compound; symmetry; case; theory; remark; result; experiment
BrCl (bromine monochloride); Cmcm, orthorhombic; -; r2SCAN+D3(BJ); -; "unit cell dimension a 6.459 Å; b lattice parameter 4.609 Å; c 7.700 Å"; -
Fe2RhPd; P4/mmm; -; HSEsol; -; "density of states N(E) averaged over approximately E_F ± 0.4 eV 0.396 states/eV per atom; maximum spin magnetic moment on a single atom 3.613 Bohr magnetons"; -
Zr3S5Te; P31m, trigonal; two-dimensional (2D) nanosheet, 2 layers; HISS; -; theoretical smallest direct gap 2.235 eV; -
ordered Mg0.2Cd0.4Hg0.4S; I-4m2, tetragonal; -; r2SCAN; -; theoretical E_g 1.13 eV; -
Al3Ta2; Fdd2, orthorhombic; (1 0 0) face, 6.8 Å film; HSE06; -; density of states N(E) averaged over approximately E_F ± 0.2 eV 0.375 states/eV per atom; -
Ga6Co5; Immm, orthorhombic; (0 0 1) face, 12.0 Å film; HSE06; -; theoretical E_g 0.00 eV; -
Pb7S3Se4; C2/m, monoclinic; (1 0 0) face, 8.6 Å film; PBEsol; -; surface energy per unit area 0.47 J/m²; -
cubic calcium hexafluorozirconate; -; (1 1 0) face, 12.0 Å film; PBEsol; -; valence band maximum below the vacuum level 8.78 eV; -
Sc4ZrN4; I4/m; neutral Zr vacancy, 36-atom cell; r2SCAN; -; "avg. 1NN radial relaxation around the defect (+ outward, − inward) 0.193 Å; greatest distance moved by any host atom 0.196 Å"; -
AuPtCa2; P21/m, monoclinic; -; r2SCAN+SOC; -; density of states N(E) averaged over approximately E_F ± 0.2 eV 0.347 states/eV per atom; -
TaIr; I41/amd; -; r2SCAN+rVV10; -; "density of states N(E) averaged over approximately E_F ± 0.2 eV 0.504 states/eV per atom; mean carrier speed at the Fermi energy 5.054 10⁵ m/s"; -
ordered GeSe0.5Te0.5; -; two-dimensional (2D) nanosheet; r2SCAN; doubtful; valence band maximum below the vacuum level 4.14 eV; -
K2HfF6 (potassium hexafluorohafnate); P-62m, hexagonal; -; PBEsol; -; cell volume per atom 13.6 Å^3/atom; -
MoN (molybdenum mononitride); P3m1, trigonal; vanadium incorporated on the Mo sublattice, 1 in 18; HSE06; doubtful: the cell isn't fully relaxed; density of states N(E) averaged over approximately E_F ± 0.4 eV 0.439 states/eV per atom; -
TiLiTe2; P-3m1, trigonal; (10-10) face, 10.1 Å film; LDA; -; "density of states N(E) averaged over approximately E_F ± 0.2 eV 0.698 states/eV per atom; spin polarisation near the Fermi level 12.72 %; maximum spin magnetic moment on a single atom 0.714 Bohr magnetons"; -
ordered LaZn2Sn0.5Ge1.5; C222, orthorhombic; Al incorporated on the Ge sublattice (4-fold site), 1 in 9; r2SCAN; doubtful: it includes the strain energy of another functional's geometry; substitution energy E_sub -0.25 eV; -
Cr23C6; Fm-3m; -; HSEsol; -; density of states N(E) averaged over approximately E_F ± 0.4 eV 0.485 states/eV per atom; -
MnCoCaGe2; I-4m2, tetragonal; neutral Co vacancy, 25-atom cell, from the pure elements; LDA; doubtful: it includes the strain energy of another functional's geometry; formation energy 1.24 eV; -
InMg2SrGe; I4mm, tetragonal; (1 0 0) face, 9.1 Å film; PBEsol; -; surface energy per unit area 0.87 J/m²; -
ZrWSi; -; (001) film, about 8 Å thick (on the ordered crystal's own axes), with Hf for the outermost Zr; vdW-DF-cx; -; density of states N(E) averaged over approximately E_F ± 0.2 eV 0.640 states/eV per atom; -
PtCaGe; P21/c, monoclinic; (0 0 1) face, 10.5 Å film; HISS; -; theoretical E_g 0.00 eV; -
PuNiC2; Amm2; (010) surface, 6.8 Å film; rVV10; -; WF 4.02 eV; -
FeRbCs2F6; Fm-3m, cubic; neutral Rb self-interstitial, 30-atom cell, from the pure elements; r2SCAN; -; formation energy 1.31 eV; -
ScFeC2; P4/nmm; -; LDA; -; magnetic moment per atom 0.25 μB per atom; -
Sc3RuCo2Sn3; P-62m; (10-10) surface, 12.8 Å film; vdW-DF2; -; WF 3.71 eV; -
Pd2Co7Fe3; Pmmm, orthorhombic; neutral H interstitial, 36-atom cell, from the pure elements; HSE06; doubtful: it includes the strain energy of another functional's geometry; formation energy 0.09 eV; -
Ga3AlAs2Sb2; Pm; neutral Sb interstitial, 32-atom cell, from the pure elements; r2SCAN+D3(BJ)-ATM; doubtful; formation energy 3.14 eV; -
orthorhombic palladium disulfide; -; two-dimensional (2D) nanosheet, 1 layer; r2SCAN; -; valence band maximum below the vacuum level 5.72 eV; -
Ti3CN2; P21/m, monoclinic; -; HSE06; -; density of states N(E) averaged over approximately E_F ± 0.4 eV 0.281 states/eV per atom; -
Mo2WTaSe8; Imm2, orthorhombic; In incorporated on the Mo sublattice, 1 in 4; HSE06+D3(BJ); doubtful: it includes the strain energy of another functional's geometry; substitution energy E_sub 4.89 eV; -
AlAuTa2; Immm, orthorhombic; Pt incorporated on the Au sublattice, 1 in 9; optPBE-vdW; doubtful: it includes the strain energy of another functional's geometry; substitution energy E_sub -1.02 eV; -
Cu2GaAlO4; Imm2; Hg substituting for Cu (site 2 of 3), 1 in 8; DD-r2SCANH; doubtful; theoretical max. energy gap near E_F 1.283 eV; undoped CuAl0.5Ga0.5O2 (alloy, R-3m): band gap 2.84 eV (optical absorption)